Computed values

Fe2Pt3Ni in P4/mmm; v2-sregTM; net magnetic moment μ 1.30 μB/atom
Ga2 Mn2 Se5, nanosheet, bilayer, one layer rotated by 180°, Se over deeper-lying Se; DFT-LDA; net magnetic moment μ 1.03 μB/atom
Fe1 La1 O3 in Pm-3m, No. 221; GGA-PBEsol; net magnetic moment μ 0.54 μB/atom; vs experiment: Fe1 La1 O3 (orthorhombic perovskite, Pnma): saturation moment per atom = 0.0088 μB (single crystal, in a saturating field, weak ferromagnetic moment of canted antiferromagnet, bulk)
Co2 Cu3 Pd3 in Pmmn, No. 59, SL with (m, n) = (2, 2); r2SCAN meta-GGA; net magnetic moment μ 0.58 μB/atom
Mg1 Mn1 Mo2 O8 in P2, No. 3, SL with (m, n) = (1, 1); r²SCAN0; net magnetic moment μ 0.42 μB/atom
Ba2Co3Rh3Pb4 in P6/mmm, 1 + 1 superlattice; PBEsol+SOC (remark: doubtful); net magnetic moment μ 0.10 μB/atom
Mo1 Pt3 in Pm-3m, No. 221; vdW-DF-cx (remark: doubtful: the run may have ended in a false, metastable or unconverged electronic or spin state); net magnetic moment μ 0.00 μB/atom
Cr1 Cu2 Sb1 Te4 in R-3m, No. 166, SL with (m, n) = (1, 1); optB88-vdW; net magnetic moment μ 0.38 μB/atom
Te4 V1 Zr1 in P-3m1, No. 164, SL with (m, n) = (1, 1); r²SCAN+D3(BJ)+SOC; net magnetic moment μ 0.23 μB/atom
Au1 Mn1 S2 in P2/c, No. 13; HSE06 hybrid DFT; net magnetic moment μ 0.50 μB/atom
NaCuMnTe2 in P3m1; SCAN; net magnetic moment μ 1.00 μB/atom
Mg1 Mn1 O8 W2 in P2, No. 3, SL with (m, n) = (1, 1); mTASK (remark: not the ground state); net magnetic moment μ 0.42 μB/atom
Nd2InAl in P4/mmm; PBEsol+SOC; net magnetic moment μ 1.81 μB/atom
Co2 Fe1 Ga2 Ir2 Zn1 in P4/mmm, No. 123, SL with (m, n) = (2, 2); HISS; net magnetic moment μ 0.81 μB/atom
Ca1 Ni3 Ru2 in P6/mmm, No. 191; DFT-LDA; net magnetic moment μ 0.26 μB/atom
Cu3 Ti2 in I4/mmm, No. 139; HSEsol; net magnetic moment μ 0.30 μB/atom
Cr1 Cu3 in Pm-3m, No. 221; DFT-LDA (remark: not the ground state); net magnetic moment μ 1.00 μB/atom
MoWCo8Pt2 in P-4m2, 1 + 1 superlattice; AM05 (remark: doubtful); net magnetic moment μ 0.65 μB/atom
Au1 Cu1 Sn2 U2 in P-3m1, No. 164, SL with (m, n) = (2, 2); GGA-PBEsol; net magnetic moment μ 0.87 μB/atom
MnCrS4 in P-6m2, 1 + 1 superlattice; rev-vdW-DF2; net magnetic moment μ 0.17 μB/atom
Ba1 Bi2 Eu1 Sr1 in P2/m, No. 10, SL with (m, n) = (1, 1); HSE03; net magnetic moment μ 1.40 μB/atom
Co1 Rh3 in Pm-3m, No. 221; TM; net magnetic moment μ 0.76 μB/atom
Co2 Mn2 Ti1 Zr1 in Imm2, No. 44, SL with (m, n) = (1, 1); r2SCAN meta-GGA (remark: doubtful: it relaxed to a cell whose proportions differ from the given one's by over 8%); net magnetic moment μ 1.04 μB/atom
Al2 Co1 Sc4 Zn1 in R-3m, No. 166; GGA-PBEsol; net magnetic moment μ 0.06 μB/atom
inverse Heusler Fe2CoSi; OFR2; net magnetic moment μ 1.25 μB/atom; vs experiment: saturation moment per atom = 1.248 μB (inverse Heusler Xa (Hg2CuTi type))
Co2 Fe3 Mo2 Ni3 in Pm, No. 6, SL with (m, n) = (1, 1); r2SCAN meta-GGA (remark: doubtful); net magnetic moment μ 1.09 μB/atom
NaCuMnTeSe in P3m1, 1 + 1 superlattice; DFT-LDA; net magnetic moment μ 1.00 μB/atom
Fe1 Mn2 Pb3 in Cmmm, No. 65; MGGAC; net magnetic moment μ 1.53 μB/atom
Al4 Co1 Ni1 Pt2 in Pmmm, No. 47; GGA-PBEsol; net magnetic moment μ 0.09 μB/atom
Co2 Fe1 Ni2 Pt1 in Amm2, No. 38, SL with (m, n) = (1, 1); r2SCAN meta-GGA; net magnetic moment μ 1.35 μB/atom
Cu3 Fe1 S2 Se2 in P-42m, No. 111, SL with (m, n) = (2, 2); GGA-PBEsol; net magnetic moment μ 0.38 μB/atom
L10 CoNi in P4/mmm, No. 123, SL with (m, n) = (1, 1); DFT-LDA; net magnetic moment μ 1.10 μB/atom; vs experiment: CoNi (alloy, Fm-3m): saturation moment per atom = 1.235 μB (magnetic induction)